Calculated properties

MACE-MPA-0 (machine-learned potential) predicts that W3Se4 (R-3) has a bulk modulus of 28 GPa.
MACE-MPA-0 (machine-learned potential) predicts that Hf₂FeSi (I4̄m2) has a bulk modulus of 135 GPa.
HSE12s gives TiZnIn (P6₃/mmc) a bulk modulus of 104 GPa.
PBEsol gives Mg2HfZrN4 (P2/m) a bulk modulus of 190 GPa.
PBEsol predicts that Ca₅PdAu₄ (P4/mmm) has a bulk modulus of 57 GPa.
MACE-MPA-0 (machine-learned potential) gives Na₂ThAs₂ (P3̄m1) (at the lattice parameters of Na₂ThP₂) a bulk modulus of 64 GPa.
MACE-MPA-0 (machine-learned potential) predicts that NdCu₂BiO₂Se₂ (P4mm) has a bulk modulus of 78 GPa.
PET-OMAD-S+D3(BJ) (machine-learned potential) gives ScSiSe₃ (P3̄1m) a bulk modulus of 42 GPa.
r²SCAN predicts that SrH₂F₄ (Fddd) has a bulk modulus of 49 GPa.
PBEsol gives MgIn₂AlSn₂ (Ibam) a bulk modulus of 43 GPa.
HSE06 gives Y2TeS (P63/mmc) a bulk modulus of 81 GPa.
EAM (force field) predicts that Co₆PtPd (Cm) has a bulk modulus of 189 GPa.
PET-MAD-S 1.6 (machine-learned potential) gives Zr₂GaC (P6₃/mmc) a bulk modulus of 123 GPa.
PET-OMat-S (machine-learned potential) gives Ni3Pt5Si4 (C2) a bulk modulus of 182 GPa.
PET-OMat-S (machine-learned potential) predicts that RhFeP₂ (P2₁/m) has a bulk modulus of 198 GPa.
PET-OMat-S (machine-learned potential) gives Sr₂ZnGa (R3m) a bulk modulus of 20 GPa.
HSE06 predicts that MgZn₃C₄N₈ (R3̄m) has a bulk modulus of 115 GPa.
PET-MAD-S 1.6 (machine-learned potential) predicts that Rb₃RhH₆ (Fm3̄m) has a bulk modulus of 26 GPa.
HSE06 gives CaCu₆Ga₂ (P4/mmm) (at the lattice parameters of CaCu₆Si₂) a bulk modulus of 112 GPa.
HSE06 gives RhPdP (P4/nmm) a bulk modulus of 191 GPa.
SevenNet-l3i5 (machine-learned potential) gives Mg₄Ta₂O₉ (P3) a bulk modulus of 78 GPa.
MACE-MPA-0 (machine-learned potential) gives trizirconium tetranitride (Pnma) a bulk modulus of 184 GPa. As measured, Zr3N4 (cubic (c-Zr3N4), I-43d) has a bulk modulus of 219 GPa.
PET-OMat-S (machine-learned potential) gives NbCo₃Si₅ (I4̄m2) a bulk modulus of 168 GPa.
HSE06 predicts that MgMnCoPt (F4̄3m) (at the lattice parameters of MgMnRhPt) has a bulk modulus of 109 GPa.
MACE-MPA-0 (machine-learned potential) gives NiSbO₄ (I4₁md) a bulk modulus of 148 GPa.
MEAM (force field) predicts that platinum (Fm3̄m) has a bulk modulus of 289 GPa. When it is measured, the bulk modulus is 282.7 GPa (fcc, 298 K, derived from single-crystal elastic constants).
MACE-MPA-0 (machine-learned potential) gives BaYLiSe3 (Cmcm) a bulk modulus of 41 GPa.
LDA gives zinc blende manganese(II) telluride (remark: not the ground state) a bulk modulus of 32 GPa. Experimentally, MnTe (F-43m) has a bulk modulus of 37 GPa (film, from Brillouin-scattering elastic constants).
PET-OMat-S (machine-learned potential) predicts that Mn₂C (P6₃/mmc) (at the lattice parameters of Mn₂N) has a bulk modulus of 287 GPa.
PET-OMAD-S (machine-learned potential) predicts that Sc₃Zr₂N₄ (R3̄m) has a bulk modulus of 165 GPa.
PBEsol gives CrMoPt6 (P-6m2) a bulk modulus of 275 GPa.
r²SCAN gives MgGa2 (I4/mmm) a bulk modulus of 56 GPa.